Calculated properties

crystal, space group, case, theory, remark, result, experiment
CaSe₂, Pna2₁, -, HSE06, -, volume 26.5 Å³/atom, -
LiMgRbTe₂, I4̄m2, -, WC, -, hole mass (harmonic mean over directions) 0.756 m_e, -
InGaAsSb, P4/mmm, -, r2SCAN, -, volume 23.6 Å³/atom, -
InTe₂Y, Cccm, -, HSE06, doubtful: it includes the strain energy of another functional's geometry, formation energy -0.91 eV/atom, -
cubic CsFeO₂, -, -, HSE06, not the ground state, net magnetic moment 1.25 μB/atom, -
CGe₆Si₅, P3m1, uniaxial strain ∥ [0001]: -0.75%, GFN1-xTB (tight binding), -, calculated band gap 0.00 eV, -
HgPbTe₂, C2/m, -, AM05, -, density of states within about 0.2 eV of the Fermi level 0.329 states/eV per atom, -
C₁₀H₄Br₄N₂, Cc, at a pressure of 2 GPa, r2SCAN+D3(BJ), -, lowest optical phonon at the zone centre (negative if imaginary) 41.34 cm⁻¹, -
cubic BaO₃Zr, Pm3̄m, "biaxial ε_∥ = -1%, (110) plane", r2SCAN, -, volume 14.7 Å³/atom, unstrained BaO3Zr (Pm-3m): volume = 14.73 Å³/atom (diffraction)
Al₂N₂NbV₃, P3m1, -, r2SCAN, -, density of states within about 0.2 eV of the Fermi level 0.554 states/eV per atom, -
Sr2LuBiO6, C2/m, -1.6% biaxial strain in the (010) plane, PBEsol, doubtful, hole mass (harmonic mean over directions) 1.471 m_e, -
Mo₄ScW, C2/m, -, r2SCAN, -, shortest distance from W to its first shell of neighbours 2.779 Å; longest distance from W to its first shell of neighbours 2.783 Å, -
Mo₃Ta₄, I4mm, -, r2SCAN, -, volume 16.9 Å³/atom, -
ordered Cd₀.₁₂₅Hg₀.₃₇₅Zn₀.₅Te, P3m1, -, r2SCAN, -, formation energy -0.40 eV/atom, -
Co₈Fe₂Nb, C2/m, -, PET-OMat-S (machine-learned potential), -, formation energy 0.01 eV/atom, -
Cu₃Fe₆Ni₂Pd, P4/mmm, -, HISS, -, density of states within about 0.4 eV of the Fermi level 0.355 states/eV per atom; spin polarisation near the Fermi level -43.75 %; largest spin moment on one atom 3.288 μB, -
Co₂IrMo₄Rh, P4/mmm, -, r2SCAN, -, volume 13.7 Å³/atom, -
Ni₇Pd₅, Cmmm, using the Co₅Ni₇ cell parameters, HSE06, doubtful: the cell isn't fully relaxed, calculated band gap 0.00 eV, -
OTi₃, R32, -, GFN1-xTB (tight binding), -, density of states within about 0.4 eV of the Fermi level 3.130 states/eV per atom, -
Al₄Co₂CuNi, Amm2, -, HSE06, -, density of states within about 0.2 eV of the Fermi level 0.220 states/eV per atom, -
V10Cr, C2/m, -, HSE06, doubtful: it relaxed to a cell whose proportions differ from the given one's by over 8%, formation energy 0.06 eV/atom, -
CuRuZn₂, Fm3̄m, -, PBEsol, -, volume 12.8 Å³/atom, -
Co₂Cu₃Ni₃, Pm, -, PBEsol, -, density of states within about 0.2 eV of the Fermi level 0.998 states/eV per atom; spin polarisation near the Fermi level -66.89 %; largest spin moment on one atom 1.704 μB, -
HfMoSe₈Ti₂, Cm, -, rVV10, -, volume 23.1 Å³/atom, -
C₄HfMoNb₂, C2/m, uniaxial strain ∥ [001]: +0.75%, r2SCAN, -, volume 11.3 Å³/atom, -
Bi2CF2, P-3m1, -, r2SCAN+rVV10, -, volume 16.7 Å³/atom, -
FeNi₇, P6̄m2, -, LDA, -, formation energy -0.01 eV/atom, -
Mo₄W₃, Fmm2, uniaxial strain ∥ [001]: -0.8%, PBEsol+DMFT, -, largest lasting moment of a d shell in the paramagnet 0.087 μB; largest instantaneous moment of a d shell 1.750 μB; mass enhancement of the quasiparticles 1.065, -
Mo4Ni, Fmmm, -, LDA, -, density of states within about 0.2 eV of the Fermi level 0.728 states/eV per atom, -
MnPd₇, Cmmm, -, PBEsol, -, density of states within about 0.2 eV of the Fermi level 1.546 states/eV per atom; spin polarisation near the Fermi level 9.10 %; largest spin moment on one atom 3.811 μB; magnetocrystalline anisotropy (positive for an easy axis) -0.007 meV/atom; magnetocrystalline anisotropy per volume (positive for an easy axis) -0.075 MJ/m³; orbital moment of the most magnetic element 0.014 μB, -
ordered W₀.₂₅Mo₀.₇₅S₀.₅Te₁.₅, Imm2, "+1.5% biaxial strain in (010), no Poisson relaxation", r2SCAN+rVV10, -, mean electron effective mass 0.59 m_e, -
Br₄Cl₂Sn₃, P3̄m1, -, r2SCAN+rVV10, -, lattice constant a 4.330 Å; lattice constant c 17.87 Å; density 4.273 g/cm³; mean distance to the nearest neighbour 2.938 Å, -